First-principles data

Compound; Symmetry; Case; measured; Method; Remark; Result
Nb-Mo-Ru compound Nb₃MoRu₂; P4/mmm; -; -; MACE-MPA-0 (machine-learned potential); -; bulk elastic modulus 227 GPa
scheelite-type BaMoO4; I41/a; +0.8% uniaxial strain along [100]; -; HSE06+BSE; -; "binding energy Eb of the lowest-energy direct exciton 2.021 eV; spectral position of the lowest-energy bright exciton 3.878 eV; real part of the complex refractive index at 589 nm with excitonic effects 1.948"
L12 MnNi3; Pm-3m; -; saturation moment per atom 1.1 μB (Cu3Au(L1_2) type, ordered, extrapolated to 0 K, highest reported value); HISS; doubtful: the run may have ended in a false, metastable or unconverged electronic or spin state; net spin moment 1.5 Bohr magnetons per atom
BeAg₂SiTe₄; I4̄2m; -; -; PBEsol; -; V/N 27 Å^3/atom
BaMgPH; P3m1; -; -; PET-OMat-S (machine-learned potential); -; bulk elastic modulus 39 GPa
chalcopyrite CdGeP₂; I4̄2d; uniaxial [001] strain of -1.5%; unstrained CdGeP2 (I-42d): volume 22.15 Å³/atom (diffraction); optB88-vdW; -; V/N 23 Å^3/atom
Sc-Au-Ag compound Sc₂AuAg; P4/mmm; -; -; MS2; -; "N(E) within ~0.2 eV of EF 0.668 states/eV per atom; Fermi velocity averaged over the Fermi surface 4.877 10⁵ m/s"
Sn₃S₅Te; P3m1; -; -; rVV10; -; "elastic constant C33 33.32 GPa; elastic constant C44 8.39 GPa; ν (Hill average) 0.303"
InGa₂BP₄; Pm; with the lattice vectors of InGa₂BAs₄; -; HSE06; -; computed minimum direct band gap 0.913 eV
B2 BaTe; -; -1% biaxial strain parallel to (001); -; PBEsol; -; "E(ε) − E(0) 2.352 meV atom⁻¹; direction-averaged in-plane stress σip (positive for tension) -0.980 GPa"
Cs₂Sr₂PBi; P4mm; -; -; WC; -; electron effective mass 0.18 m_e
zinc-blende GaN; F4̄3m; uniaxial [111] strain of -1.5%; unstrained GaN (P63mc): volume 11.52 Å³/atom (diffraction); GFN1-xTB (tight binding); -; V/N 13 Å^3/atom
Hf2Sn; I4/mmm; -; -; r²SCAN; -; "N(E) within ~0.2 eV of EF 0.456 states/eV per atom; Fermi velocity averaged over the Fermi surface 3.537 10⁵ m/s; ħω_p (directional average) 2.785 eV; intraband plasma energy for polarisation parallel to the basal plane 2.369 eV; c-axis Drude plasma frequency 3.471 eV; ⟨ρλ⟩ (orientational average) 33.38 10⁻¹⁶ Ω m²"
Ba-Hg-Ga compound Ba₂Hg₃Ga; Pmm2; -; -; HSE06; -; E_f -0.5 eV per atom
Mg2Pb3; R-3m; +3.6% shear strain between [0001] and [11-20]; -; PBEsol; -; "mean NN distance 3.161 Å; min. Pb–1NN distance 3.144 Å; largest Pb–ligand distance in the first coordination shell 3.756 Å"
strontium tin nitride SrSn₂N₂; R3̄m; -; -; SevenNet-l3i5+D3(BJ) (machine-learned potential); doubtful: it relaxed to a cell whose proportions differ from the given one's by over 8%; V/N 18 Å^3/atom
A15 Nb₃Os; -; -; -; PBEsol; without LO-TO splitting; top zone-centre optical mode 307 1/cm
Hf-Pd-Ga compound HfPdGa; P6̄m2; -; -; HSE06; -; bulk elastic modulus 144 GPa
Ga3AlAs4; Pm; -; -; PBEsol; -; E_f -0.3 eV per atom
In₂Al₂P₃As; P4̄m2; uniaxial [110] strain of +1.5%; -; PBEsol; -; lowest optical phonon frequency at Γ (imaginary shown as negative) 49.40 1/cm
V-Ni-Zn compound VNi₂Zn; P4/mmm; -; -; r²SCAN; -; "(ρλ)_ab 9.071 10⁻¹⁶ Ω m²; product of resistivity and electron mean free path along the c direction 8.821 10⁻¹⁶ Ω m²"
Cd₂GeSe₄; I4̄2m; +1.6% biaxial strain parallel to (001); -; PBEsol; -; V/N 28 Å^3/atom
Cs₂TeF₄Cl₂; I4/mmm; -; -; AM05; -; computed minimum direct band gap 3.297 eV
MgAlBF8; Cm; -; -; PET-MAD-S 1.6+D3(BJ) (machine-learned potential); -; V/N 13 Å^3/atom
Ga₃AlP₂Sb₂; Pmm2; -; -; r2SCAN+rVV10; -; computed minimum direct band gap 0.609 eV
scandium aluminum nitride ScAl₅N₆; P4̄m2; -0.8% biaxial strain parallel to (110); -; DD-RSH-CAM; -; computed minimum direct band gap 4.744 eV
Zr-V-Au compound Zr₅VAu₂; P4̄m2; -; -; HSE06; not the ground state; lowest optical phonon frequency at Γ (imaginary shown as negative) 89.96 1/cm
La₂W₄SiGe₃C₂; I4mm; +1.6% strain along the [110] axis, no transverse cell relaxation; -; rev-vdW-DF2; -; N(E) within ~0.4 eV of EF 0.457 states/eV per atom
CoPdNi2; R3m; +2.4% biaxial strain in the (0001) plane; -; r²SCAN; without LO-TO splitting; top zone-centre optical mode 291 1/cm
barium aluminum tantalum oxide Ba₂AlTaO₆; Fm3̄m; under 15 GPa; -; PBEsol; -; "lowest optical phonon frequency at Γ (imaginary shown as negative) 152.4 1/cm; average lattice thermal conductivity at 300 K 16.21 W/m·K; directionally averaged lattice thermal conductivity at 300 K without isotope scattering 16.31 W/m·K"
ordered InTe₀.₂₅S₀.₇₅; Pm; -; -; PBEsol; doubtful; static dielectric constant 24
strontium niobium oxide SrNb₂O₆; C2/m; -; -; MACE-MPA-0+D3(BJ) (machine-learned potential); -; ΘD (elastic) 407.1 K